DFT results

Within r²SCANh, orthorhombic AgCaAsO4 (space group Cmcm) is found to have a volume of 13.8 Å³/atom. palmierite-type Nb2Ba3O8 was studied in r²SCAN+rVV10, where its volume equals 17.1 Å³/atom. Experimentally, Nb2Ba3O8 (R-3m) has a volume of 17.29 Å³/atom (diffraction). Within r2SCAN meta-GGA, orthorhombic NbZr23N12 (space group Pmm2) is found to have a volume of 16.0 Å³/atom. tetragonal Sn2AgSc (space group P4/mmm) was studied in r2SCAN meta-GGA, where its volume equals 21.6 Å³/atom. orthorhombic YNa5O4 (space group Pbca) was studied in r²SCAN+rVV10, where its volume equals 15.6 Å³/atom. rhombohedral La4Te3S (space group R-3m) was studied in r2SCAN meta-GGA, where its volume equals 31.9 Å³/atom. orthorhombic RhMnSi (space group Pnma) was studied in r2SCAN meta-GGA, where its volume equals 13.9 Å³/atom. Y2Co3Si (space group R-3m) (no spin) was studied in r2SCAN meta-GGA, where its volume equals 15.0 Å³/atom. tetragonal ZrSc4N4 (space group I4/m) was studied in r²SCAN+rVV10, where its volume equals 12.8 Å³/atom. Within HSE06 hybrid DFT, triclinic W8Cu3Bi4KO32 (space group P-1) is found to have a volume of 13.7 Å³/atom. Within r2SCAN meta-GGA, BiAlO4 (space group Cmmm) is found to have a volume of 11.2 Å³/atom. Within r2SCAN meta-GGA, monoclinic Sc9N5 (space group Cm) (no spin) is found to have a volume of 15.3 Å³/atom. Y3TaN4 (space group Cmmm) was studied in GGA-PBEsol, where its volume equals 12.9 Å³/atom. Within r2SCAN meta-GGA, orthorhombic CuRu63 (space group Fmm2) is found to have a volume of 13.5 Å³/atom. triclinic PtHg7Tl16Te16 (space group P1) was studied in r²SCAN+rVV10, where its volume equals 32.7 Å³/atom. In3AsP2 (space group Cc) was studied in r²SCAN+rVV10, where its volume equals 26.3 Å³/atom. Within r2SCAN meta-GGA, monoclinic AlGa2InO6 (space group P21/m) is found to have a volume of 11.1 Å³/atom. Within r2SCAN meta-GGA, AuPN2 (space group I-42d) is found to have a volume of 11.2 Å³/atom. tetragonal Co2FeMn (space group P4/mmm) was studied in r2SCAN meta-GGA, where its volume equals 11.5 Å³/atom. Within rev-vdW-DF2, monoclinic InAsTe3 (space group P21/m) is found to have a volume of 30.0 Å³/atom. cubic Ti4P3 (space group I-43d) was studied in r2SCAN meta-GGA, where its volume equals 14.5 Å³/atom. Experimentally, it has a volume of 14.65 Å³/atom (diffraction). tetragonal WTaN (space group P4/nmm) was studied in r2SCAN meta-GGA, where its volume equals 12.4 Å³/atom. monoclinic Ti7YSi8O28 (space group C2) was studied in HSE06 hybrid DFT, where its volume equals 11.2 Å³/atom. Within r²SCAN+rVV10, triclinic VAgAs2Se6 (space group P1) is found to have a volume of 24.5 Å³/atom.